Calculated properties

Within PBEsol, MnCo4Ga3 (space group R-3m) (-3.6% biaxial strain in the (0001) plane) is found to have a net magnetization of 0.55 μ_B/atom.
RuLu2LiO6 (space group P21/c) (uniaxially strained by -2.4% along [010], zero transverse strain) was studied in HISS, where its net magnetization equals 0.30 μ_B/atom.
Pd2Au3Ni3 (space group C222) was studied in vdW-DF-cx, where its net magnetization equals 0.24 μ_B/atom.
AgTbTe2 (space group P-421m) was studied in r2SCAN, where its net magnetization equals 0.00 μ_B/atom.
Ni5Ge (space group Cmmm) was studied in PBEsol, where its net magnetization equals 0.10 μ_B/atom.
GaMnGe (space group P4/nmm) (-1.6% [100] uniaxial strain) was studied in AM05, where its net magnetization equals 0.56 μ_B/atom. In the lab, unstrained GaMnGe (P4/nmm) shows a net moment of 0.553 μB/atom (at 4.2 K, from the saturation magnetisation).
rutile MoO2 ([110]–[001] shear strain: +3.6%) was studied in vdW-DF (remark: doubtful: the run may have ended in a false, metastable or unconverged electronic or spin state), where its net magnetization equals 0.00 μ_B/atom.
Ga2Co2LaB (space group P4/mmm) was studied in HSE06, where its net magnetization equals 0.35 μ_B/atom.
Within PBEsol+SOC, In6NbTiSc4 (space group I4/mmm) (remark: doubtful) is found to have a net magnetization of 0.00 μ_B/atom.
Mn2YGe2 (space group I4/mmm) was studied in r²SCAN+SOC, where its net magnetization equals 1.48 μ_B/atom.
Within AM05, GaMnInF6 (space group P312) ((0001) biaxial strain, ε = +1.5%) is found to have a net magnetization of 0.56 μ_B/atom.
Within PBEsol+U, CaVO3 (space group Cmcm) is found to have a net magnetization of 0.20 μ_B/atom.
CoFeMoSi (space group F-43m) was studied in r2SCAN, where its net magnetization equals 0.71 μ_B/atom.
Within B1WC, CrCdF6 (space group R-3) is found to have a net magnetization of 0.25 μ_B/atom.
Within r²SCAN+rVV10, Ga2Fe2S5 (space group P-3m1) (+1.2% [11-20] uniaxial strain) (remark: not the ground state) is found to have a net magnetization of 0.89 μ_B/atom.
Within BEEF-vdW, D03 Fe3Ge (-1.2% [111] uniaxial strain) is found to have a net magnetization of 1.47 μ_B/atom. In the lab, unstrained Fe3Ge (Fm-3m) shows a saturation moment per atom of 1.323 μB (saturation magnetisation).
Within HSE06, CoMn2Ge (space group F-43m) (remark: doubtful: the run may have ended in a false, metastable or unconverged electronic or spin state) is found to have a net magnetization of 2.25 μ_B/atom. As measured, it has a saturation moment per atom of 0.7475 μB (polycrystal, 5 K, SQUID).
FeSb2 (space group I4/mcm) was studied in HISS, where its net magnetization equals 0.97 μ_B/atom.
Within B3LYP, NaMnSb (space group P4/nmm) (-1.5% uniaxial strain along [100]) is found to have a net magnetization of 0.00 μ_B/atom.
Within r2SCAN, NiPt4 (space group C2/m) is found to have a net magnetization of 0.34 μ_B/atom.
Within r2SCAN, PdCo3Ni2 (space group P-6m2) ((11-20) biaxial strain, ε = -1%) is found to have a net magnetization of 1.25 μ_B/atom.
AlGa2Mn3 (space group Cmmm) ([010]–[001] shear strain: +3%) was studied in LDA, where its net magnetization equals 1.20 μ_B/atom.
Within AM05, Ni3Mn (space group R-3m) is found to have a net magnetization of 1.20 μ_B/atom. Experimentally, Ni3Mn (Cu3Au type, Pm-3m) has a saturation moment per atom of 1.1 μB (0 K, ordered).
Ni5Ir (space group Cmmm) ((010) biaxial strain, ε = -2.25%) was studied in r²SCAN+rVV10, where its net magnetization equals 0.77 μ_B/atom.
Within r2SCAN, SnRhMnTi (space group F-43m) (cell parameters taken from TiMnCoSn) is found to have a net magnetization of 0.00 μ_B/atom.
Within MGGAC, Ti2CoIr2CuGa2 (space group P-4m2) is found to have a net magnetization of 0.16 μ_B/atom.
Cr2SrC2 (space group I4/mmm) was studied in HSE06, where its net magnetization equals 0.97 μ_B/atom.
Within PBEsol, Ru2Nd2GeSi (space group P4mm) (at a pressure of 4 GPa) is found to have a net magnetization of 1.17 μ_B/atom.
Within r2SCAN, Pt2MnSc (space group I4/mmm) is found to have a net magnetization of 1.12 μ_B/atom.
MnLiCsTe2 (space group I-4m2) was studied in PBEsol+SOC (remark: not the ground state), where its net magnetization equals 1.00 μ_B/atom.
Within SCAN+rVV10, Ni4PdCo (space group P3m1) (+2.4% [11-20] uniaxial strain) is found to have a net magnetization of 0.86 μ_B/atom.
V3Zr3C5N (space group P4/mmm) was studied in HSE06, where its net magnetization equals 0.24 μ_B/atom.